Simulation summary

According to LDA, tetragonal WPd$_2$Ag [P4/mmm] ((001) biaxial strain, ε = +1.5%) has an average DOS within approximately ±0.2 eV of the Fermi level of 0.463 states/eV per atom and an average band velocity magnitude at E$_F$ of 5.529 10⁵ m/s.
At the HISS+SOC level, orthorhombic ordered PbGe$_{0.25}$Sn$_{0.75}$ [Amm2] shows an average DOS within approximately ±0.2 eV of the Fermi level of 0.080 states/eV per atom.
At the r2SCAN+D3(BJ) level, monoclinic Na$_2$LaYSe$_4$ [P2/m] shows a harmonic average of the effective mass of holes over crystal directions of 0.684 m0.
According to WC, Ir [I4/mmm] has an average DOS within approximately ±0.2 eV of the Fermi level of 1.187 states/eV per atom and an average band velocity magnitude at E$_F$ of 6.554 10⁵ m/s.
According to HSE06, orthorhombic Pb$_3$SnS$_2$Se$_2$ [Cmmm] has a mean atomic volume of 27.5 Å3/atom.
According to PET-OMat-S (machine-learned potential), orthorhombic TiRh [Cmmm] has an E$_f$ of -0.75 eV atom⁻¹. Experimentally, TiRh (phase not stated) has a formation enthalpy of -143 kJ/mol (calorimetry at 1400 K, high-temperature mixing calorimetry).
According to PET-OMat-S (machine-learned potential), rhombohedral LaPd$_2$Al [R-3m] has a polycrystalline shear modulus in the Voigt-Reuss-Hill approximation of 27.14 GPa, a Hill-averaged Young's modulus of 73.25 GPa, an elastic modulus C$_{11}$ of 135.1 GPa, an elastic modulus C$_{12}$ of 65.47 GPa, an elastic modulus C$_{13}$ of 61.89 GPa and an elastic modulus C$_{33}$ of 95.28 GPa.
At the HISS level, orthorhombic Rb$_2$PdF$_3$Cl [Amm2] shows a mean atomic volume of 23.1 Å3/atom.
At the HSE06 level, rhombohedral YZnPO [R-3m] shows a calculated band-gap energy of 2.06 eV.
At the r2SCAN+SOC level, AgCuZnGeTe4 [I-4] (+0.75% biaxial strain in the (001) plane) shows an average DOS within approximately ±0.2 eV of the Fermi level of 0.067 states/eV per atom.
According to HSE06, trigonal ordered In$_{0.25}$Ga$_{0.75}$Sb$_{0.75}$As$_{0.25}$ [P3m1] has an average DOS within approximately ±0.2 eV of the Fermi level of 0.025 states/eV per atom.
According to r2SCAN, rhombohedral ordered Mg$_{0.2}$Cd$_{0.2}$Zn$_{0.6}$O [R3m] has a conduction-band effective mass of 0.21 m0.
At the SOGGA11-X level, trigonal AlB$_7$P$_8$ [P3m1] shows a calculated band-gap energy of 3.07 eV.
According to PBEsol, monoclinic ordered Sc$_{0.25}$In$_{0.5}$Al$_{0.25}$N [C2/m] has a calculated smallest direct gap of 1.840 eV.
At the HSE06 level, zincblende MgTe shows a mean atomic volume of 33.7 Å3/atom. Experimentally, MgTe (P63mc) has a volume of 33.00 Å³/atom (diffraction).
According to PBEsol, tetragonal BaZrCu [P4/nmm] (remark: doubtful) has a c-axis unscreened plasma energy of 2.359 eV.
According to LDA, LaAlTe2 [Pm] has an E$_f$ of -1.09 eV atom⁻¹.
According to PET-OMAD-S (machine-learned potential), orthorhombic Ti$_2$N$_2$O [Cmc2$_1$] (remark: without LO-TO splitting) has a top zone-centre optical mode of 854 1/cm.
According to PBEsol, tetragonal ZnCd$_4$In$_2$S$_8$ [I-4m2] has a mean atomic volume of 24.0 Å3/atom.
According to HSE06, the francium silver gallium fluoride Fr2AgGaF6 [Fm-3m, no. 225] (+1.5% isotropic strain within the (111) plane) has a length of lattice vector a of 9.053 Å, a crystallographic density D$_x$ of 6.606 g/cm³, a mean nearest-neighbor separation of 2.241 Å, a shortest F nearest-neighbour distance of 1.922 Å, a largest F–ligand distance in the first coordination shell of 1.922 Å and an ε$_{zz}$ (z normal to the (111) plane) of -1.279 %.
According to SevenNet-l3i5 (machine-learned potential), Lu2InSn3O6 [C2/m] (-2% biaxial strain in the (010) plane) has a mean atomic volume of 15.7 Å3/atom.
At the PBEsol level, MgGeAs2 [Pna21] shows a B$_0$ of 56 GPa.
At the r2SCAN level, cubic W$_6$MoSn [Pm-3] (fixed Nb$_6$MoSn cell) (remark: doubtful) shows an average DOS within approximately ±0.2 eV of the Fermi level of 0.570 states/eV per atom.
According to HSE06, cubic YGaF$_6$ [Fm-3m] has a calculated band-gap energy of 9.02 eV.